Computed values

formula & symmetry & case & theory & remark & result & measured \\
\hline
CoRuCu4 intermetallic & R-3m & same cell size and shape as CoNiCu4 & DFT-PBEsol & - & net spin moment 0.47 μB/atom & - \\
cobalt metal & Fd-3m & - & MEAM (force field) & - & Voigt–Reuss–Hill shear modulus 88.19 GPa; isotropic Young's modulus in the Voigt–Reuss–Hill (VRH) scheme 227.7 GPa; energy with respect to the hexagonal close-packed structure 145.4 meV per atom & Co (P63/mmc): shear modulus = 78 GPa; Co (α (hexagonal), P63/mmc): Young's modulus = 215 GPa (293 K) \\
vanadium tungsten silicide VWSi4 & C2/m & - & DFT-r2SCAN & - & minimum first-shell distance around W 2.604 Å; first-shell W bond distance (max.) 2.613 Å & - \\
titanium niobium vanadium oxide Ti2NbVO8 & Pmmm & - & DFT-PBEsol & - & net spin moment 0.14 μB/atom & - \\
gold tin antimonide AuSn8Sb & C222 & biaxial ε_∥ = -1.5%, (001) plane & DFT-PBEsol & - & volume per atom 27.0 A^3/atom & - \\
luzonite Ga3AlAs4 & P-43m & at 6 GPa & GW (G0W0 from PBE) & - & theoretical minimum direct band gap 1.686 eV & Ga0.75Al0.25As (alloy, F-43m): band gap = 1.81 eV (film, 300 K, direct, reflectivity) \\
ZnCuSi2 & Pmn21 & - & DFT-PBEsol & - & density of electronic states g(E) within roughly 0.2 eV on either side of the Fermi level 0.369 states/eV per atom & - \\
W3ReS4Te4 & Pm & - & DFT (LDA) & doubtful: it includes the strain energy of another functional's geometry & E_f -0.37 eV atom⁻¹ & - \\
scandium indium aluminum nitride Sc2In2AlN5 & Imm2 & shear strain of +6.75% between the [100] and [010] directions & DFT (LDA) & doubtful & electron effective mass m* 0.18 m_0 & - \\
LiLaW2O8 & I-4 & - & DFT-PBEsol & - & E_f -2.55 eV atom⁻¹ & - \\
lanthanum cadmium sulfide La2CdS4 & Fd-3m & at a pressure of 1.5 GPa & DFT-PBE & - & theoretical minimum direct band gap 0.898 eV & La2CdS4 (Th3P4 type, I-43d) at ambient pressure: optical gap = 2.6 eV (approximate, optical absorption) \\
ordered Mg0.5Cd0.5Te & R3m & biaxial ε_∥ = +1.5%, (0001) plane & GLLB-SC & - & electron effective mass m* 0.14 m_0 & - \\
ScFe2 intermetallic & Fd-3m & - & DFT-PBE & - & net spin moment 0.91 μB/atom & ScFe2 (P63/mmc): net moment = 0.967 μB/atom (at 4.2 K, by magnetometry) \\
lanthanum lutetium oxide & P3m1 & - & SevenNet-0 (machine-learned potential) & - & volume per atom 14.8 A^3/atom & - \\
Cu2PN2Br & P-6m2 & - & SevenNet-l3i5 (machine-learned potential) & doubtful: it relaxed to a cell whose proportions differ from the given one's by over 8% & E_f 0.82 eV atom⁻¹ & - \\
TaNb3As2P2 & Cm & biaxially strained by +2.25% in the (010) plane, cell otherwise fixed & DFT-PBEsol & - & avg. NN distance r_NN 2.580 Å; minimum first-shell distance around Nb 2.560 Å; first-shell Nb bond distance (max.) 2.630 Å & - \\
sodium molybdenum oxide NaMoO2 & R-3m & - & DFT-PBEsol & - & lattice parameter a 2.826 Å; c 17.74 Å; crystallographic density D_x 6.127 g/cm³; avg. NN distance r_NN 2.163 Å; minimum first-shell distance around O 2.122 Å; first-shell O bond distance (max.) 2.286 Å & a = 2.92, c = 17.12 Å (α-NaFeO2 type) \\
MgCdGa2Al2O8 & Imm2 & -2% strain applied along the [100] axis & DFT-r2SCAN & - & m_h* (harmonic average over directions) 1.413 m_0; strain energy per atom 3.029 meV per atom; axial stress under uniaxial loading (tensile positive) -4.548 GPa & - \\
AlCu intermetallic & P-6m2 & -2% strain applied along the [1-100] axis & AM05 & - & volume per atom 13.1 A^3/atom & unstrained AlCu (C2/m): volume = 14.03 Å³/atom (diffraction) \\
WPtS2Se2 & P3m1 & - & optB88-vdW & - & theoretical electronic band gap 0.00 eV & - \\
AgIn2Sn2 & I4/mmm & -1% uniaxial strain along [110] & PBE+D3(BJ) & - & density of electronic states g(E) within roughly 0.2 eV on either side of the Fermi level 0.411 states/eV per atom & - \\
indium gallium aluminum oxide In2GaAlO6 & R3 & biaxial ε_∥ = +2.4%, (0001) plane & SevenNet-0 (machine-learned potential) & - & volume per atom 11.4 A^3/atom & - \\
Fe2CoPd intermetallic & P4/mmm & biaxial ε_∥ = -0.5%, (001) plane & DFT-PBE & - & density of electronic states g(E) within roughly 0.2 eV on either side of the Fermi level 0.766 states/eV per atom; average Fermi velocity 3.275 10⁵ m/s; near-E_F spin polarization -62.31 %; max. atomic spin moment m_s 2.816 Bohr magnetons & - \\
Ba2TiSnO6 & Fm-3m & at 6 GPa & DFT-PBEsol & - & volume per atom 12.9 A^3/atom & - \\
ordered Sc0.5Ga0.5N & R-3m & - & DFT-PBEsol & - & volume per atom 10.3 A^3/atom & - \\
ZrTi3Si4 & Cmc21 & -1.5% biaxial strain in the (100) plane & PET-OMat-S (machine-learned potential) & - & strain energy per atom 5.964 meV per atom; ⟨σ_∥⟩ (tension positive) -4.150 GPa & - \\
ordered Zr0.25Ti0.75O2 & P3m1 & - & DFT-r2SCAN & doubtful: it includes the strain energy of another functional's geometry & E_f -3.27 eV atom⁻¹ & - \\
molybdenum tin sulfide Mo3SnS8 & P-6m2 & - & GFN1-xTB (tight binding) & doubtful: it relaxed to a cell whose proportions differ from the given one's by over 8% & volume per atom 17.5 A^3/atom & - \\
Ga2Te2ClI & - & sheet, biaxial in-plane strain ε = +0.75% & PW91 & - & m_h* (harmonic average over directions) 0.401 m_0 & - \\
Ni4TiSiO8 & F-43m & - & DFT-HSE06 & - & max. atomic spin moment m_s 1.691 Bohr magnetons & - \\
Ag2In2SeTe3 & Amm2 & - & HSEsol & - & theoretical electronic band gap 0.00 eV & - \\
fcc elemental iron & Fm-3m & - & DFT-PBE & not the ground state & D(E_F) 1.400 states/eV per atom; average Fermi velocity 3.849 10⁵ m/s; near-E_F spin polarization 15.27 %; Voigt–Reuss–Hill shear modulus 141.9 GPa; isotropic Young's modulus in the Voigt–Reuss–Hill (VRH) scheme 348.8 GPa; C11 341.4 GPa & Young's modulus = 120 GPa (austenite (fcc), 1185 K, dynamic technique), C11 = 154 GPa (fcc, 1428 K); Fe (Im-3m): shear modulus = 82 GPa (polycrystal, electrolytic) \\